Computed values

Task: estimate the hybrid DFT (HSE06) result for CsBiS2 (No. 160).
Answer: elastic constant C13 22.92 GPa, elastic constant C33 75.49 GPa, elastic constant C44 18.44 GPa, Poisson's ratio (Hill average) 0.274, longitudinal speed of sound in a polycrystal 3.480 km/s and transverse speed of sound in a polycrystal 1.941 km/s

Q: What does hybrid DFT (HSE06) give for HfCr4Al3 (No. 123) (remark: doubtful: it relaxed to a cell whose proportions differ from the given one's by over 8%)?
A: The elastic constant C13 is 63.37 GPa, the elastic constant C33 is 155.0 GPa, the elastic constant C44 is 113.7 GPa, the largest spin moment on one atom is 3.434 μB, the Poisson's ratio (Hill average) is 0.151 and the longitudinal speed of sound in a polycrystal is 5.502 km/s.

Q: What does DFT-PBEsol give for TaV3O8 (No. 148)?
A: The elastic constant C13 is 253.1 GPa, the elastic constant C33 is 273.5 GPa, the elastic constant C44 is 116.9 GPa, the largest spin moment on one atom is 1.145 μB, the Poisson's ratio (Hill average) is 0.368 and the longitudinal speed of sound in a polycrystal is 7.418 km/s.

Q: What does DFT-PBEsol give for UPdAs2 (P4/nmm)?
A: The elastic constant C13 is 84.65 GPa, the elastic constant C33 is 192.1 GPa, the elastic constant C44 is 66.08 GPa, the largest spin moment on one atom is 1.214 μB, the Poisson's ratio (Hill average) is 0.293 and the longitudinal speed of sound in a polycrystal is 4.377 km/s.
As measured, UPdAs2 (P4/nmm) has an ordered moment of 1.69 μB (for U, 8.7 K, neutron diffraction).

Task: estimate the DFT-PBEsol result for Mo2IrCo (No. 123).
Answer: elastic constant C13 224.6 GPa, elastic constant C33 507.2 GPa, elastic constant C44 205.0 GPa, Poisson's ratio (Hill average) 0.283, longitudinal speed of sound in a polycrystal 6.200 km/s and transverse speed of sound in a polycrystal 3.412 km/s

Task: estimate the DFT (LDA) result for ZnY2GeN4 (I-42m).
Answer: elastic constant C13 120.6 GPa, elastic constant C33 165.2 GPa, elastic constant C44 21.54 GPa, Poisson's ratio (Hill average) 0.405, longitudinal speed of sound in a polycrystal 5.649 km/s and transverse speed of sound in a polycrystal 2.257 km/s

Q: What does DFT (r2SCAN) give for Pb5S4Se (I4/m)?
A: The elastic constant C13 is 16.69 GPa, the elastic constant C33 is 136.6 GPa, the elastic constant C44 is 19.33 GPa, the Poisson's ratio (Hill average) is 0.267, the longitudinal speed of sound in a polycrystal is 3.594 km/s and the transverse speed of sound in a polycrystal is 2.026 km/s.

Q: What does DFT-PBEsol give for NbRh2 (I4/mmm)?
A: The elastic constant C13 is 192.7 GPa, the elastic constant C33 is 398.2 GPa, the elastic constant C44 is 133.9 GPa, the Poisson's ratio (Hill average) is 0.335, the longitudinal speed of sound in a polycrystal is 5.764 km/s and the transverse speed of sound in a polycrystal is 2.872 km/s.

Q: What does DFT-PBEsol give for Pt4Co4Ga (No. 139)?
A: The elastic constant C13 is 193.0 GPa, the elastic constant C33 is 330.2 GPa, the elastic constant C44 is 147.5 GPa, the largest spin moment on one atom is 1.780 μB, the Poisson's ratio (Hill average) is 0.309 and the longitudinal speed of sound in a polycrystal is 4.817 km/s.

Task: estimate the DFT (r2SCAN) result for V2CrTi (No. 123).
Answer: elastic constant C13 140.2 GPa, elastic constant C33 261.9 GPa, elastic constant C44 17.67 GPa, Poisson's ratio (Hill average) 0.412, longitudinal speed of sound in a polycrystal 6.043 km/s and transverse speed of sound in a polycrystal 2.334 km/s

Q: What does DFT-PBEsol give for Mg2AsBiO6 (No. 146) (in the unit cell of Mg2ScBiO6)?
A: The elastic constant C13 is 82.47 GPa, the elastic constant C33 is 200.1 GPa, the elastic constant C44 is 62.70 GPa, the Poisson's ratio (Hill average) is 0.291, the longitudinal speed of sound in a polycrystal is 5.982 km/s and the transverse speed of sound in a polycrystal is 3.247 km/s.

Q: What does DFT-PBEsol give for HfIr (No. 123)?
A: The elastic constant C13 is 195.4 GPa, the elastic constant C33 is 342.6 GPa, the elastic constant C44 is 72.05 GPa, the Poisson's ratio (Hill average) is 0.364, the longitudinal speed of sound in a polycrystal is 4.170 km/s and the transverse speed of sound in a polycrystal is 1.925 km/s.

Q: What does DFT-PBEsol give for Y3MnO (No. 127)?
A: The elastic constant C13 is 49.00 GPa, the elastic constant C33 is 125.2 GPa, the elastic constant C44 is 49.27 GPa, the largest spin moment on one atom is 3.452 μB, the Poisson's ratio (Hill average) is 0.254 and the longitudinal speed of sound in a polycrystal is 4.968 km/s.

Task: estimate the hybrid DFT (HSE06) result for Ni2AgSb (No. 123).
Answer: elastic constant C13 128.9 GPa, elastic constant C33 157.8 GPa, elastic constant C44 57.76 GPa, Poisson's ratio (Hill average) 0.375, longitudinal speed of sound in a polycrystal 4.388 km/s and transverse speed of sound in a polycrystal 1.965 km/s

Q: What does DFT-PBEsol give for Ti2Fe2Rh2SiAl (P-4m2)?
A: The elastic constant C13 is 199.4 GPa, the elastic constant C33 is 270.8 GPa, the elastic constant C44 is 111.3 GPa, the largest spin moment on one atom is 0.501 μB, the Poisson's ratio (Hill average) is 0.350 and the longitudinal speed of sound in a polycrystal is 6.472 km/s.

Q: What does DFT-PBEsol give for ErV2 (No. 191)?
A: The elastic constant C13 is 66.63 GPa, the elastic constant C33 is 142.2 GPa, the elastic constant C44 is 24.64 GPa, the largest spin moment on one atom is 2.546 μB, the Poisson's ratio (Hill average) is 0.360 and the longitudinal speed of sound in a polycrystal is 4.104 km/s.

Task: estimate the DFT (r2SCAN) result for ordered Mg0.2Hg0.4Zn0.4Se (No. 160).
Answer: elastic constant C13 38.18 GPa, elastic constant C33 98.64 GPa, elastic constant C44 15.56 GPa, Poisson's ratio (Hill average) 0.348, longitudinal speed of sound in a polycrystal 3.605 km/s and transverse speed of sound in a polycrystal 1.740 km/s

Task: estimate the DFT-PBEsol result for MnCo2Mg3 (P4/mmm).
Answer: elastic constant C13 69.68 GPa, elastic constant C33 123.2 GPa, elastic constant C44 75.96 GPa, largest spin moment on one atom 3.271 μB and Poisson's ratio (Hill average) 0.328

Task: estimate the DFT-PBEsol result for hexagonal Laves phase Mn2Co3Ge (No. 194).
Answer: elastic constant C13 109.5 GPa, elastic constant C33 246.1 GPa, elastic constant C44 49.78 GPa, largest spin moment on one atom 3.321 μB, Poisson's ratio (Hill average) 0.344 and longitudinal speed of sound in a polycrystal 5.347 km/s

Q: What does DFT (r2SCAN) give for Ta2GaC (No. 166)?
A: The elastic constant C13 is 137.9 GPa, the elastic constant C33 is 302.7 GPa, the elastic constant C44 is 30.29 GPa, the Poisson's ratio (Hill average) is 0.358, the longitudinal speed of sound in a polycrystal is 4.663 km/s and the transverse speed of sound in a polycrystal is 2.196 km/s.

Task: estimate the DFT-PBEsol result for Nb2MoCu (No. 123).
Answer: elastic constant C13 145.6 GPa, elastic constant C33 279.6 GPa, elastic constant C44 64.29 GPa, Poisson's ratio (Hill average) 0.342, longitudinal speed of sound in a polycrystal 5.673 km/s and transverse speed of sound in a polycrystal 2.781 km/s

Task: estimate the DFT (r2SCAN) result for V2FePt9 (P4/mmm).
Answer: elastic constant C13 202.8 GPa, elastic constant C33 355.1 GPa, elastic constant C44 129.9 GPa, largest spin moment on one atom 3.627 μB, Poisson's ratio (Hill average) 0.315 and longitudinal speed of sound in a polycrystal 4.692 km/s

Q: What does vdW-DF2 give for SiBr3 (R-3) (on the lattice of SiI3)?
A: The elastic constant C13 is 0.12 GPa, the elastic constant C33 is 5.72 GPa, the elastic constant C44 is 1.27 GPa and the Poisson's ratio (Hill average) is -0.086.

Q: What does DFT (r2SCAN) give for ordered Mg0.25Cd0.5Hg0.25Se (No. 156)?
A: The elastic constant C13 is 35.96 GPa, the elastic constant C33 is 81.91 GPa, the elastic constant C44 is 12.89 GPa, the Poisson's ratio (Hill average) is 0.365, the longitudinal speed of sound in a polycrystal is 3.560 km/s and the transverse speed of sound in a polycrystal is 1.641 km/s.

Q: What does DFT-PBEsol give for BaTiP2 (No. 166)?
A: The elastic constant C13 is 60.04 GPa, the elastic constant C33 is 150.1 GPa, the elastic constant C44 is 59.91 GPa, the Poisson's ratio (Hill average) is 0.277, the longitudinal speed of sound in a polycrystal is 5.237 km/s and the transverse speed of sound in a polycrystal is 2.907 km/s.

Q: What does DFT-PBEsol give for AuAlSe2 (No. 166)?
A: The elastic constant C13 is 44.13 GPa, the elastic constant C33 is 281.6 GPa, the elastic constant C44 is 7.09 GPa and the Poisson's ratio (Hill average) is 0.362.

Task: estimate the hybrid DFT (HSE06) result for Sr2CoAl (R3m).
Answer: elastic constant C13 9.17 GPa, elastic constant C33 36.56 GPa, elastic constant C44 4.40 GPa, Poisson's ratio (Hill average) 0.387, longitudinal speed of sound in a polycrystal 3.179 km/s and transverse speed of sound in a polycrystal 1.367 km/s

Q: What does DFT-PBEsol give for Ba4BiTe2I (No. 139)?
A: The elastic constant C13 is 7.04 GPa, the elastic constant C33 is 63.21 GPa, the elastic constant C44 is 9.18 GPa, the Poisson's ratio (Hill average) is 0.263, the longitudinal speed of sound in a polycrystal is 2.976 km/s and the transverse speed of sound in a polycrystal is 1.688 km/s.

Task: estimate the DFT-PBEsol result for Sc2InO (R-3m).
Answer: elastic constant C13 60.79 GPa, elastic constant C33 209.0 GPa, elastic constant C44 71.44 GPa, Poisson's ratio (Hill average) 0.231, longitudinal speed of sound in a polycrystal 6.027 km/s and transverse speed of sound in a polycrystal 3.564 km/s

Task: estimate the DFT-PBEsol result for Li2PbGeSe4 (No. 121).
Answer: elastic constant C13 30.08 GPa, elastic constant C33 46.96 GPa, elastic constant C44 18.23 GPa, Poisson's ratio (Hill average) 0.311, longitudinal speed of sound in a polycrystal 3.391 km/s and transverse speed of sound in a polycrystal 1.777 km/s

Task: estimate the DFT-PBEsol result for InAl4P4As (I-4).
Answer: elastic constant C13 61.25 GPa, elastic constant C33 117.2 GPa, elastic constant C44 54.45 GPa, Poisson's ratio (Hill average) 0.278, Vickers hardness (empirical estimate) 6.275 GPa and longitudinal speed of sound in a polycrystal 6.489 km/s

Q: What does DFT-PBEsol give for Cr7Pb (No. 139) (in the unit cell of Cr7Ga) (remark: doubtful)?
A: The elastic constant C13 is 226.1 GPa, the elastic constant C33 is 326.8 GPa, the elastic constant C44 is 127.4 GPa, the largest spin moment on one atom is 0.635 μB, the Poisson's ratio (Hill average) is 0.327 and the longitudinal speed of sound in a polycrystal is 6.473 km/s.